Calculated properties

DFT-HSE06 predicts that ZnCdBaAs2 (Cmme, #67) has a calculated Eg of 0.40 eV.
DFT-HSE06 gives Cu2NiSn3S8 (R-3m) a calculated Eg of 1.34 eV.
GW (G₀W₀@r²SCAN) gives PdTi7Ge16O48 (P2) (start: r²SCAN) a calculated Eg of 4.06 eV.
r²SCANh gives orthorhombic ZnSiN2 (Pna21, #33) a calculated Eg of 4.72 eV.
DFT-r2SCAN gives V8CrAgK7Te7O48 (P3, #143) a calculated Eg of 1.20 eV.
DFT-HSE06 predicts that InPaO4 (I41/a) has a calculated Eg of 4.64 eV.
DFT-HSE06 predicts that alpha-Y2Si2O7 has a calculated Eg of 6.54 eV.
DFT-HSE06 predicts that IrNa2N (P-3m1, #164) has a calculated Eg of 0.00 eV.
DFT-HSE06 predicts that ordered Cs1.5K0.5LiPO4 (P21/m, #11) has a calculated Eg of 6.25 eV.
r²SCAN+rVV10 gives GaNaSe2 (Fdd2, #43) a calculated Eg of 2.37 eV.
DFT-HSE06 gives NbBiBa2O6 (R-3, #148) a calculated Eg of 3.17 eV. Measurements on NbBiBa2O6 (double perovskite, R-3) find a band gap of 2.8 eV (film, 300 K, UV-vis-NIR absorption).
DFT-HSE06 predicts that Al2Si2O7 (Aea2) has a calculated Eg of 6.19 eV.
DFT-r2SCAN gives Zr9C8 (P-31m, #162) a calculated Eg of 0.00 eV.
DFT-HSE06 predicts that GaAl2P3 (Cc) has a calculated Eg of 2.29 eV.
DFT-r2SCAN gives Er3Pt4 (R-3) (remark: 4f levels left out) a calculated Eg of 0.00 eV.
r²SCAN+rVV10 predicts that Ga6Ti4Li4Na (P4/mmm, #123) (no spin) has a calculated Eg of 0.00 eV.
DFT-HSE06 gives ErCuW2O8 (P2/c) (remark: 4f levels left out) a calculated Eg of 2.07 eV.
r²SCANh gives BaPb2Hf2S7 (Cmc21) a calculated Eg of 2.00 eV.
DFT-HSE06 gives Ir2SnTe2S (Pc, #7) a calculated Eg of 0.97 eV.
DD-r²SCANH with spin-orbit coupling predicts that CsCuZrSe2S (Cmcm) has a calculated Eg of 1.34 eV.
DFT-HSE06 gives Ba2(SO4)2·H2O (P21, #4) a calculated Eg of 7.74 eV.
DFT-HSE06 predicts that GeO2 (I4/m, #87) has a calculated Eg of 4.38 eV. Measurements on GeO2 (rutile, P42/mnm) find a band gap of 4.68 eV.
DFT-HSE06 predicts that NbZn4Li3S8 (P-4, #81) has a calculated Eg of 1.87 eV.
DD-RSH-CAM with spin-orbit coupling gives HfLuBa2HO5 (Pma2, #28) a calculated Eg of 5.46 eV.
HSE06 with spin-orbit coupling gives Al2In2LiAs3Se2 (I-4m2, #119) a calculated Eg of 1.72 eV.
DFT-r2SCAN predicts that Ni16Ge15Te (Amm2, #38) has a calculated Eg of 0.00 eV.
G0W0 with spin-orbit coupling predicts that In4Zn5As4Te5 (Cmc21, #36) has a calculated Eg of 0.95 eV.
DFT-HSE06 gives MgAg2CaF6 (P21/c, #14) a calculated Eg of 4.29 eV.
r²SCAN+rVV10 predicts that Ba38LaMoBi16O16 (I4/mmm) has a calculated Eg of 0.11 eV.
DFT-HSE06 predicts that Cd3Ca5O8 (R-3m, #166) has a calculated Eg of 3.77 eV.
DFT-HSE06 predicts that ZrMgCs2O4 (I-4, #82) has a calculated Eg of 5.23 eV.
DFT-HSE06 gives SrNaSiTe3 (C2/m, #12) a calculated Eg of 2.70 eV.